Formula & Space group & Case & Theory & Remark & Volume [Å3/atom] & measured \\
\hline
tetragonal Al2 Rh1 & I4/mmm & - & PBEsol & - & 13.9 & - \\
tetragonal Cu4 Ni1 Pt2 Rh1 & I4/mmm & - & HISS+SOC & - & 12.8 & - \\
orthorhombic C2 N2 Se3 & Pnma & - & LDA & - & 19.1 & volume 21.32 Å³/atom (125 K, diffraction) \\
C40 niobium disilicide & P6$_{2}$22 & under biaxial strain of -1.5% in the (10$\bar{1}$0) plane & PBEsol & - & 14.0 & unstrained NbSi2 (P6222): volume 14.60 Å³/atom (diffraction) \\
rhombohedral iridium(VI) oxide & R$\bar{3}$c & under biaxial strain of -2% in the (11$\bar{2}$0) plane & r2SCAN & - & 10.4 & - \\
Hg3Zn4Te7 & R3m & R3m order with 43% unlike pairs & PBEsol & - & 30.7 & - \\
rhombohedral Al1 B4 N1 P4 & R3m & P = 5 GPa & HSE06 & - & 11.5 & - \\
alpha-TiPt & - & - & SG4 & - & 15.1 & TiPt (Pm-3m): volume 16.26 Å³/atom (diffraction) \\
hexagonal B1 Ga1 N2 & P$\bar{6}$m2 & - & LDA & doubtful: it relaxed to a cell whose proportions differ from the given one's by over 8% & 12.1 & - \\
orthorhombic ordered Cd$_{0.2}$Zn$_{0.8}$S$_{0.6}$Te$_{0.4}$ & Imm2 & - & PET-OMAD-S (machine-learned potential) & - & 23.6 & - \\
triclinic C4 Cl4 S3 & P$\bar{1}$ & under biaxial strain of -1.5% in the (001) plane & HSE06+D3 & - & 22.1 & unstrained C4 Cl4 S3 (P-1): volume 21.18 Å³/atom (180 K, diffraction) \\
orthorhombic Ca2 In1 & Pnma & under biaxial strain of +1% in the (001) plane & PBEsol & - & 31.3 & unstrained Ca2 In1 (Pnma): volume 32.53 Å³/atom (diffraction) \\
monoclinic ordered Ru$_{3}$Al$_{2}$Si$_{0.5}$Ge$_{0.5}$ & C2/m & - & PBEsol & - & 13.0 & - \\
tetragonal Au2 La1 Li2 & I4/mmm & under biaxial strain of +0.8% in the (001) plane & PBEsol & - & 20.7 & - \\
triclinic ordered MgSnP$_{0.5}$As$_{1.5}$ & P1 & - & PBEsol & - & 26.8 & - \\
triclinic C$_{16}$H$_{4}$F$_{6}$P$_{2}$Se$_{2}$ & P$\bar{1}$ & - & rVV10 & - & 12.7 & - \\